{"compound": "β-cristobalite silica", "space_group": "I-42d, No. 122", "method": "non-SCC DFTB (tight binding)", "atomic volume [Å³ per atom]": 14.1, "measured": "SiO2 (P3221): volume 12.56 Å³/atom (diffraction)"}
{"compound": "ScAlN2", "space_group": "C2/m", "method": "LDA", "aggregate shear-wave velocity VS [km/s]": 4.807, "θD from elastic constants [K]": 714.9}
{"compound": "wurtzite ZnS", "space_group": "P63mc", "system": "+2.25% biaxial strain in the (0001) plane, other dimensions held", "method": "HSE06@PBE", "computed smallest valence-to-conduction band gap at the same k-point [eV]": 3.278, "measured": "unstrained ZnS (2H, P63mc): band gap 3.91 eV (2 K, gap at Gamma)"}
{"compound": "Ta2Si (ditantalum silicide)", "space_group": "I4/mcm, No. 140", "method": "GGA-PBE", "formation energy per atom [eV per atom]": -0.54, "measured": "formation enthalpy -29.3 kcal/mol, or -0.424 eV/atom (298 K)"}
{"compound": "Nb (niobium)", "space_group": "Im-3m, No. 229", "system": "-1.5% equibiaxial strain in (001)", "method": "optB86b-vdW", "computed E_gap [eV]": 0.00, "measured": "unstrained Nb (Im-3m): band gap 0 eV (a metal, no gap)"}
{"compound": "LaGa2", "space_group": "P6/mmm, No. 191", "method": "LDA (VWN)", "computed E_gap [eV]": 0.00, "measured": "band gap 0 eV (a metal, no gap)"}
{"compound": "ordered Sc0.5Ga0.5N", "space_group": "P3m1, No. 156", "method": "PBEsol on HSE06 bands + SOC", "orientation-averaged electron mobility at 300 K [cm²/(V s)]": 673.8, "μn (⊥ c, T = 300 K) [cm²/(V s)]": 835.3, "c-axis electron mobility at 300 K [cm²/(V s)]": 350.9}
{"compound": "ordered In0.5Ga0.5N", "space_group": "P3m1, No. 156", "system": "-2% equibiaxial strain in (0001)", "method": "LDA", "atomic volume [Å³ per atom]": 12.8}